First-principles data

Crystal & Symmetry & System & expt. & Theory & Volume [Å³ per atom] \\
\hline
Na$_{2}$Ga$_{2}$SeTe$_{3}$ & C2, monoclinic & - & - & PET-OMat-S (machine-learned potential) & 33.2 \\
InGa4N2As3 & R3m & at 6 GPa & - & optPBE-vdW & 18.6 \\
K2SeI4 & I4/mmm & - & - & DFT (LDA) & 38.1 \\
Mg$_{2}$Cu$_{3}$S$_{4}$Te & R3m, rhombohedral & +3% uniaxial strain along [0001] & - & DFT-r2SCAN & 21.2 \\
YSc$_{3}$Al$_{4}$Si$_{4}$ & Cm, monoclinic & - & - & DFT-HSE06 & 17.8 \\
SrNiRuGe$_{2}$ & F222, orthorhombic & - & - & DFT-r2SCAN & 18.6 \\
SnWS$_{2}$Se$_{2}$ & P$\bar{6}$m2, hexagonal & - & - & r²SCAN+rVV10 & 21.5 \\
orthorhombic Zn3SSeTe & #44 & - & - & DFT-r2SCAN & 23.5 \\
Ba$_{2}$RuZnN & P4/mmm, tetragonal & - & - & DFT (LDA) & 23.5 \\
CdZn$_{3}$SeTe$_{3}$ & Amm2, orthorhombic & - & - & r²SCAN+D4 & 28.3 \\
B$_{2}$CSe & I$\bar{4}$2d, tetragonal & - & - & PET-OMat-S (machine-learned potential) & 9.9 \\
Sr$_{2}$In$_{2}$O$_{5}$ & C2/m, monoclinic & - & Sr2In2O5 (Ima2): volume 15.46 Å³/atom (diffraction) & r²SCAN+D3(BJ)-ATM & 14.7 \\
Ba2HFI2 & P-4m2 & +1.6% uniaxial strain along [110] & - & PET-MAD-S 1.6 (machine-learned potential) & 29.2 \\
RbCsMgBrCl3 & I4mm & +2% biaxial strain in the (001) plane & - & DFT-r2SCAN & 32.4 \\
SnPtGe & F$\bar{4}$3m, cubic & - & - & r²SCAN+rVV10 & 20.3 \\
ordered Sn$_{0.2}$Si$_{0.8}$C & Imm2, orthorhombic & - & - & DFT-PBEsol & 11.3 \\
Rb2SnTeO6 & R3 & - & - & DFT-PBEsol & 16.7 \\
WRu2Ni & P4/mmm & +2% uniaxial strain along [001] & - & MACE-MPA-0 (machine-learned potential) & 13.6 \\
Cd$_{2}$Hg$_{3}$S$_{2}$Te$_{3}$ & R3m, rhombohedral & - & - & PET-OMAD-S+D3(BJ) (machine-learned potential) & 29.4 \\
Cs$_{2}$SrF$_{4}$ & I4/mmm, tetragonal & at 2 GPa & - & DFT-HSE06 & 23.1 \\
PtAg$_{3}$ & Pm$\bar{3}$m, cubic & +2% uniaxial strain along [111] & - & r²SCAN+SOC & 16.7 \\
SiSeS & P2/m & - & - & rVV10 & 20.5 \\
Sc$_{4}$NS$_{3}$ & Cmmm, orthorhombic & - & - & PET-MAD-S 1.6 (machine-learned potential) & 16.0 \\
Ge$_{6}$SiC & R3m, rhombohedral & -0.5% uniaxial strain along [0001] & - & DFT-PBEsol & 19.6 \\